DFT results

Task: estimate the MVS result for Co2PtTi3 (P4/mmm).
Answer: calculated band gap E_g 0.0 eV

Task: estimate the GGA-PBEsol result for YCsS2 (R-3m) (remark: without LO-TO splitting).
Answer: maximum zone-center phonon frequency (no LO-TO splitting) 268 cm^-1

Task: estimate the GGA-PBEsol result for ordered Sr0.5Ba0.5O2 (C2) (using the SrCaO4 cell parameters).
Answer: orientationally averaged refractive index in the long-wavelength limit 1.966

Task: estimate the r²SCAN result for GaZnCsF6 (P312) (remark: doubtful).
Answer: orientationally averaged effective hole mass (harmonic average) 5.796 mₑ

Q: What does mBEEF give for ordered In0.25Al0.75As (I-42m)?
A: The mean atomic volume is 24 Å³ per atom.

Task: estimate the GGA-PBEsol result for marcasite-type RuSb2.
Answer: E_form -0.3 eV atom⁻¹
As measured, it has a formation enthalpy of -50.4 kJ/mol, or -0.174 eV per atom (give or take 0.016, by direct synthesis calorimetry).

Task: estimate the SevenNet-l3i5 (machine-learned potential) result for Zr2ScAg (Pmm2).
Answer: bulk modulus B_0 73 GPa

Q: What does r²SCAN+D3(BJ) give for B2PAs (I-42d)?
A: The mean atomic volume is 12 Å³ per atom.